W4S5Se3 (Pm), Pm order with 45% unlike pairs; GFN1-xTB (tight binding); energy difference ΔE with respect to the Pm arrangement having 35% dissimilar-atom pairs -0.566 meV per atom
NbPBr (P-6m2); r2SCAN (remark: doubtful); density of states within about 0.2 eV of the Fermi energy 0.394 states/eV per atom
La2Si2O7 (lanthanum disilicate) (P21/m), under biaxial strain of +1.5% in the (001) plane, other dimensions fixed; HSE06; computed minimum vertical band gap 6.603 eV
ZrTaSiGe (Pmm2), under 4 GPa pressure; MS2; mean atomic volume 16.7 Å3/atom
CoZnSe2 (Cm); PBEsol; E_form -0.27 eV per atom
Mg5ZnO6 (P2/m); MACE-MPA-0 (machine-learned potential); mean atomic volume 9.7 Å3/atom
LaScGaN3 (I4mm); PBEsol; E_form -1.05 eV per atom
rhombohedral barium titanium oxide, -2% [0001] uniaxial strain; PBE; lowest q = 0 optical phonon frequency ν_opt (minus sign if imaginary) 157.4 1/cm; mean electronic dielectric constant ε∞ 5.701; mean long-wavelength refractive index 2.388; birefringence (ne − no) -0.140 [experiment: unstrained BaTiO3 (P4mm): electronic permittivity 5.8 (from n squared); unstrained BaTiO3 (phase not stated): refractive index 2.4 (single crystal, at 589 nm, described as isotropic); unstrained BaTiO3 (tetragonal, P4mm): size of the birefringence 0.073 (single crystal, 293 K, average of four crystals, optically negative)]
Fe2SbO5 (I41/amd); PBEsol; magnetic moment 0.00 μ_B/atom
WReS3Te (P21/m); rVV10 (remark: without LO-TO splitting); highest Γ-point phonon frequency 384 1/cm
WReTe4 (Pm); r²SCAN+rVV10 (remark: doubtful: it includes the strain energy of another functional's geometry); E_form -0.04 eV per atom
InGaAl2As2Sb2 (C2); PBE; energy relative to the Fmm2 ordering -0.489 meV per atom
AgCuPdAl (F-43m); PBEsol; lowest q = 0 optical phonon frequency ν_opt (minus sign if imaginary) 134.4 1/cm
Cu3VSeS3 (R3m), (0001) plane strained biaxially by +1.5%; r2SCAN; unit-cell edge length a 7.866 Å; lattice parameter c 9.108 Å; mass density 4.254 g/cc; ⟨dNN⟩ 2.247 Å; shortest Cu–neighbor distance in the first coordination shell 2.272 Å; first-shell Cu bond distance (max.) 2.752 Å
ordered Al0.2Ga0.8As (I-4); GW (G₀W₀@PBE); computed band-gap energy 1.56 eV [experiment: Al0.2Ga0.8As (alloy, F-43m): band gap 1.7 eV (film, host layers of quantum well solar cell)]
AlBN2 (P3m1); GW (G₀W₀@PBE); computed minimum vertical band gap 6.461 eV
CoSnH3 (Cmcm), at 4 GPa; LDA; mean atomic volume 8.8 Å3/atom
GeSb2Se4, nanosheet; HSE06 (remark: doubtful); electron affinity 4.61 eV
ordered Cd0.5Hg0.5S (P3m1); PBE+D3(BJ); E_form -0.47 eV per atom
Al2CS (R-3m), +1% [1-100] uniaxial strain; SevenNet-l3i5 (machine-learned potential); mean atomic volume 12.7 Å3/atom
Fe3Co10Pd (P3m1); SevenNet-l3i5 (machine-learned potential); bulk modulus B 149 GPa
ordered In0.5Al0.5P (R-3m); LDA; E_form -0.20 eV per atom
TaW2MoN4 (P-3m1); PBEsol; density of states within about 0.2 eV of the Fermi energy 0.418 states/eV per atom
orthorhombic dinickel silicide; PBEsol; mean atomic volume 10.6 Å3/atom [experiment: volume 10.92 Å³/atom (diffraction)]